{"compound": "Mg2Ge", "space_group": "P4/nmm", "system": "Pb substituting for Mg (12-fold site), 1 in 16", "method": "SOGGA11", "density of states within about 0.4 eV of the Fermi level [states/eV per atom]": 0.244}
{"compound": "WRu12", "space_group": "#204", "system": "Au_Ru, 1 in 24", "method": "MACE-MPA-0 (machine-learned potential)", "substitution energy [eV]": 0.66}
{"compound": "Cu5In(10-10) surface", "space_group": "#189", "system": "7.9 Å film", "method": "DFT-LDA", "density of states within about 0.2 eV of the Fermi level [states/eV per atom]": 0.360}
{"compound": "Ti3Al", "space_group": "#194", "system": "Na_Ti, 1 in 18", "method": "r2SCAN meta-GGA", "lattice constant a [Å]": 5.779, "lattice constant c [Å]": 4.675, "mean distance from the doped site to its 12 nearest neighbours [Å]": 2.937, "change in volume per atom [%]": 2.060}
{"compound": "Fe3Ge", "space_group": "Pm-3m", "system": "Sb substituting for Ge, 1 in 8", "method": "N12", "density of states within about 0.4 eV of the Fermi level [states/eV per atom]": 1.025, "spin polarisation near the Fermi level [%]": -54.85, "largest spin moment on one atom [μB]": 2.079}
{"compound": "Pt8Cu3AgGa4", "space_group": "#71", "method": "GGA-PBEsol", "volume [Å³ per atom]": 14.0}
{"compound": "Mg2RhIn3", "space_group": "#51", "system": "V_In^{0} (8-fold site), 24-atom cell, from the pure elements", "method": "PET-OMat-S (machine-learned potential)", "defect formation energy [eV]": 1.40}
{"compound": "Co8Fe4SiGe3", "space_group": "#221", "method": "GGA-PBEsol", "energy of formation [eV per atom]": -0.24}
{"compound": "BaIrNiCu", "space_group": "#160", "method": "GGA-PBEsol", "elastic constant C13 [GPa]": 23.78, "elastic constant C33 [GPa]": 129.5, "elastic constant C44 [GPa]": 9.97, "Poisson's ratio (Hill average)": 0.336}
{"compound": "AgCd2AlSe4(100) surface", "space_group": "#121", "system": "12.0 Å film", "method": "HSE06 hybrid DFT", "theoretical band gap [eV]": 1.79}
{"compound": "Au5Ag2Cu(100) surface", "space_group": "#139", "system": "4.0 Å film", "method": "HISS", "remark": "doubtful: it includes the strain energy of another functional's geometry", "surface energy [J/m²]": 1.08}
{"compound": "TaNbMo5P7", "space_group": "P3m1", "system": "As substituting for P (site 2 of 7), 1 in 21", "method": "r2SCAN+D3(BJ)-ATM+SOC", "remark": "doubtful: it includes the strain energy of another functional's geometry", "substitution energy [eV]": 0.86}
{"compound": "Cd4SnGe3As8", "space_group": "#5", "method": "PET-MAD-S 1.6 (machine-learned potential)", "volume [Å³ per atom]": 26.0}
{"compound": "BaV2P2", "space_group": "#139", "method": "DFT-LDA", "density of states within about 0.4 eV of the Fermi level [states/eV per atom]": 0.715}
{"compound": "Rh4Pt", "space_group": "I4/m", "method": "DFT-LDA", "density of states within about 0.2 eV of the Fermi level [states/eV per atom]": 1.456}
{"compound": "W2O3I4", "space_group": "#12", "system": "ultrathin sheet, 1 layer", "method": "SCAN+rVV10", "cleavage energy [J/m²]": 0.22}
{"compound": "Li2SrSe2(11-20) surface", "space_group": "#164", "system": "8.6 Å film", "method": "r2SCAN meta-GGA", "ionization potential [eV]": 4.95}
{"compound": "Sr3VSi2O8", "space_group": "#164", "system": "Vac_Sr^{0} (6-fold site), 42-atom cell", "method": "CAM-B3LYP", "remark": "doubtful", "theoretical widest gap near the Fermi level [eV]": 5.249}
{"compound": "2H-SnS2", "space_group": "#164", "system": "ultrathin sheet, 3 layers", "method": "r2SCAN+rVV10", "mean electron mass [electron masses]": 0.38}
{"compound": "GaBiTe2", "space_group": "R-3m", "system": "S substituting for Te, 1 in 14", "method": "r2SCAN meta-GGA", "remark": "doubtful", "substitution energy [eV]": -0.23}
{"compound": "Ti4C2SSe(11-20) surface", "space_group": "#187", "system": "4.8 Å film", "method": "DFT-LDA", "remark": "doubtful", "density of states within about 0.2 eV of the Fermi level [states/eV per atom]": 0.471}
{"compound": "TaNb3Ru4", "space_group": "#139", "method": "r2SCAN meta-GGA", "remark": "doubtful: the cell and its end members may not have kept one structure", "energy of mixing from TaRu and NbRu in the P4/mmm structure [meV/atom]": 0.172}
{"compound": "CaScZn4", "space_group": "#216", "system": "Ag_Zn, 1 in 16", "method": "r2SCAN+D3(BJ)-ATM+SOC", "density of states within about 0.4 eV of the Fermi level [states/eV per atom]": 0.491}
{"compound": "zinc-blende ZnTe(110) surface", "system": "17.1 Å film", "method": "r2SCAN meta-GGA", "ionization potential [eV]": 5.40, "experiment": "ionisation energy 5.76 eV ((110) face)"}
{"compound": "CaCu4Zn2", "space_group": "#139", "method": "PET-OMat-S (machine-learned potential)", "volume [Å³ per atom]": 15.0}
{"compound": "Sc3GaAlN5", "space_group": "#44", "method": "r2SCAN+D3(BJ)-ATM", "volume [Å³ per atom]": 10.4}
{"compound": "Ta3W2Ru", "space_group": "P4/mmm", "system": "(110) surface, 4.5 Å film", "method": "r2SCAN meta-GGA", "remark": "doubtful", "density of states within about 0.2 eV of the Fermi level [states/eV per atom]": 1.125}
{"compound": "Ca2SnO4", "space_group": "Pbam", "system": "Na substituting for Ca, 1 in 8", "method": "r2SCAN meta-GGA", "substitution energy [eV]": 5.16}
{"compound": "WTi5C4Si2", "space_group": "#156", "system": "Ge_Si (next to 6 Ti), 1 in 8", "method": "r2SCAN+SOC", "remark": "doubtful: it includes the strain energy of another functional's geometry", "substitution energy [eV]": -0.11}
{"compound": "Cu2CdSiS4", "space_group": "Pmn21", "system": "Bi substituting for Cd, 1 in 4", "method": "GGA-PBEsol", "theoretical gap between filled and empty levels [eV]": 0.210}
{"compound": "antiperovskite Sc3InN", "system": "Be_In, 1 in 8", "method": "PET-MAD-S 1.6 (machine-learned potential)", "substitution energy [eV]": 1.52}
{"compound": "CeSi2(110) surface", "space_group": "#141", "system": "7.1 Å film", "method": "HSE06 hybrid DFT", "remark": "doubtful: it includes the strain energy of another functional's geometry", "surface energy [J/m²]": 0.96}